First-principles data

Crystal & Space group & System & Theory & Remark & Result & experiment \\
\hline
Hf$_6$TaNbC$_8$ & C2/m & -1.5% biaxial strain in the (001) plane & r²SCAN & - & cell length a 20.98 Å; cell parameter along the b axis 3.196 Å; cell parameter along the c axis 5.661 Å; mass density 12.65 g/cm3; average nearest-neighbor distance 2.262 Å; distance from hafnium to the closest atom in its first coordination shell 2.272 Å & - \\
Ge$_3$Si$_3$N$_8$ & Pm & +3% uniaxial strain along [100] & GGA-PBE & - & cell length a 8.102 Å; cell parameter along the b axis 3.004 Å; cell parameter along the c axis 7.876 Å; mass density 4.175 g/cm3; average nearest-neighbor distance 1.776 Å; distance from silicon to the closest atom in its first coordination shell 1.739 Å & - \\
Ta$_5$VC$_2$N$_4$ & Cm & - & PET-OMat-S (machine-learned potential) & without LO-TO splitting & highest phonon wavenumber at q = 0 (without LO–TO splitting) 749 cm^-1 & - \\
zirconium mononitride (ZrN) & P6$_3$/mmc & - & GGA-PBEsol & without LO-TO splitting & highest phonon wavenumber at q = 0 (without LO–TO splitting) 640 cm^-1 & - \\
Co$_2$GeSi & P4/mmm & - & SevenNet-l3i5 (machine-learned potential) & doubtful: it relaxed to a cell whose proportions differ from the given one's by over 8% & lowest Γ-point phonon frequency excluding acoustic modes (imaginary reported as negative) 110.7 cm^-1 & - \\
elpasolite (dipotassium sodium aluminum hexafluoride) & - & -1% biaxial strain in the (111) plane & HSE03 & - & computed smallest valence-to-conduction band gap at the same k-point 9.185 eV & - \\
Cd$_2$SSe & R$\bar{3}$m & - & GGA-PBEsol & - & formation enthalpy -0.49 eV atom⁻¹ & - \\
DyMn$_4$Cu$_5$Pb$_2$ & P4/mbm & - & GGA-PBE & - & cell length a 8.684 Å; cell parameter along the c axis 5.226 Å & - \\
cubic lanthanum aluminum oxide & Pm$\bar{3}$m & -2% uniaxial strain along [110] & PET-OMAD-S (machine-learned potential) & - & lowest Γ-point phonon frequency excluding acoustic modes (imaginary reported as negative) 74.19 cm^-1 & - \\
HgPb2 & I4/mcm & - & WC & - & average DOS within approximately ±0.2 eV of the Fermi level 0.465 states/eV per atom & - \\
SnHfS$_4$ & P3m1 & - & HSE06@PBE & - & computed band gap 1.91 eV & - \\
PtNi$_2$Cu$_4$ & R3m & -1% uniaxial strain along [0001] & PET-OMat-S (machine-learned potential) & - & atomic volume 12.2 A^3/atom & - \\
HgZnS2 & Cm & -3% uniaxial strain along [010] & GGA-PBEsol & - & harmonic mean of the directional hole effective masses 0.180 mₑ; energy relative to the unstrained structure 4.005 meV atom⁻¹; uniaxial stress (+ tensile, − compressive) -1.877 GPa & - \\
niobium(IV) oxide (NbO$_2$) & I4$_1$/amd & -1% uniaxial strain along [110] & r²SCAN & - & atomic volume 11.8 A^3/atom & unstrained NbO2 (I41/a): volume = 11.72 Å³/atom (diffraction) \\
Zr$_3$TiSe$_8$ & Pmm2 & - & HSE03 & - & computed smallest valence-to-conduction band gap at the same k-point 1.084 eV & - \\
Fe$_2$Ga & Cmmm & - & LAK & - & magnetization M 0.00 μB per atom & - \\
CsCdI$_2$Br & Pmmm & +2.4% uniaxial strain along [010], other dimensions held & GGA-PBEsol & - & lowest Γ-point phonon frequency excluding acoustic modes (imaginary reported as negative) 21.87 cm^-1; direction-averaged optical dielectric constant 4.503 & - \\
Ta$_2$PSbS$_2$ & Cm & +1.5% shear strain between [010] and [100] & PW91 & - & average DOS within approximately ±0.2 eV of the Fermi level 0.333 states/eV per atom & - \\
TaPbSe$_2$ & P$\bar{6}$m2 & -3% uniaxial strain along [11-20] & SevenNet-l3i5 (machine-learned potential) & without LO-TO splitting & highest phonon wavenumber at q = 0 (without LO–TO splitting) 256 cm^-1 & - \\
B2 IrAl & Pm$\bar{3}$m & at 8 GPa & r²SCAN & - & cell length a 2.965 Å; mass density 13.97 g/cm3; average nearest-neighbor distance 2.567 Å; distance from iridium to the closest atom in its first coordination shell 2.567 Å; distance from Ir to its farthest first-shell neighbor 2.567 Å; volume strain ε$_V$ -2.921 % & IrAl (B2, Pm-3m) at ambient pressure: a = 2.977 Å; IrAl (Pm-3m) at ambient pressure: density = 13.709 g/cm³ (X-ray) \\
NaCl-type gallium(III) nitride & - & - & WC & - & computed band gap 0.31 eV & GaN (adamantine): band gap = 3.4 eV (300 K) \\
WMo4S10 & Cm & +3% biaxial strain in the (100) plane & HSE & - & computed band gap 1.37 eV & Mo0.8W0.2S2 (alloy, P63/mmc): optical gap = 1.82 eV (monolayer, PL emission energy, photoluminescence) \\
zirconium(IV) sulfide (ZrS$_2$) & - & ultrathin sheet, +4.8% uniaxial strain in its plane, at right angles to a shortest lattice vector, other dimensions held & HSE06@PBE & - & computed smallest valence-to-conduction band gap at the same k-point 2.586 eV & - \\
GeSi$_2$N$_4$ & R3m & - & HSE & - & computed band gap 3.90 eV & - \\